{"formula": "hcp zinc metal", "case": "biaxially strained by +2.4% in the (0001) plane, cell otherwise fixed", "xc": "r2SCAN meta-GGA", "resistivity at 300 K [μΩ cm]": 8, "measured": "unstrained Zn (hcp, P63/mmc): resistivity 5.92 μΩ cm (293 K)"}
{"formula": "Al2IrRh", "sg": "P4/mmm", "case": "constrained to the RhNiAl2 lattice", "xc": "DFT (PBEsol)", "resistivity times mean free path, ρλ (in the basal plane) [10⁻¹⁶ Ω m²]": 17.64, "resistivity times mean free path, ρλ (along c) [10⁻¹⁶ Ω m²]": 20.89}
{"formula": "Sn2Ga3Ca3GeH3", "sg": "R3", "xc": "DFT (PBEsol)", "density [g/cm³]": 4.750, "mean distance to the nearest neighbour [Å]": 2.112, "lattice constant a [Å]": 7.371, "lattice constant c [Å]": 14.32, "mean distance from Ge to its 3 nearest neighbours [Å]": 2.460, "mean distance from Sn to its 3 nearest neighbours [Å]": 2.630}
{"formula": "lead sulphide", "sg": "P6_3/mmc", "xc": "vdW-DF-cx", "volume [Å³ per atom]": 32, "measured": "PbS (Fm-3m): volume 26.06 Å³/atom (250 K, diffraction)"}
{"formula": "HfTi2CN2", "sg": "I4/mmm", "xc": "MACE-MPA-0 (machine-learned potential)", "shear modulus (Hill average) [GPa]": 181.4, "Young's modulus (Hill average) [GPa]": 444.8, "elastic constant C11 [GPa]": 512.1, "elastic constant C12 [GPa]": 170.3, "elastic constant C13 [GPa]": 122.3, "elastic constant C33 [GPa]": 578.1}
{"formula": "Y2C", "sg": "R-3m", "case": "-1.5% uniaxial strain along [0001]", "xc": "DFT (PBEsol)", "mean transverse strain [%]": 0.179}
{"formula": "rock-salt strontium monotelluride", "xc": "GW (G0W0@PBE)", "theoretical band gap [eV]": 2.8, "measured": "smallest direct gap 3.6 eV (optical spectroscopy)"}
{"formula": "zinc-blende cadmium(II) selenide", "sg": "F-43m", "xc": "DFT (PBEsol)", "hole mass (harmonic mean over directions) [m_e]": 0.130, "measured": "CdSe (P63mc): hole mass 0.6 m_e (density-of-states)"}
{"formula": "lead metaantimonate", "sg": "P-31m", "xc": "PET-OMAD-S (machine-learned potential)", "shear modulus (Hill average) [GPa]": 42.57, "Young's modulus (Hill average) [GPa]": 111.4, "elastic constant C11 [GPa]": 214.6, "elastic constant C12 [GPa]": 108.0, "elastic constant C13 [GPa]": 56.41, "elastic constant C33 [GPa]": 97.60}
{"formula": "alpha-elemental tin", "case": "-2% uniaxial deformation along [111]", "xc": "DFT (PBE)", "density of states within about 0.2 eV of the Fermi level [states/eV per atom]": 0.073, "energy relative to the unstrained cell [meV/atom]": 2.813, "uniaxial stress, positive in tension [GPa]": -1.206}
{"formula": "defect chalcopyrite cadmium gallium sulfide", "sg": "I-4", "xc": "PET-MAD-S 1.6+D3(BJ) (machine-learned potential)", "mean lattice thermal conductivity at 300 K [W/(m K)]": 7.264, "lattice thermal conductivity across the c axis at 300 K [W/(m K)]": 7.245, "lattice thermal conductivity along the c axis at 300 K [W/(m K)]": 7.304, "mean lattice thermal conductivity at 300 K with a single isotope of each element [W/(m K)]": 7.458}
{"formula": "chalcopyrite silver aluminum ditelluride", "xc": "DFT (PBEsol)", "elastic Debye temperature [K]": 194.1}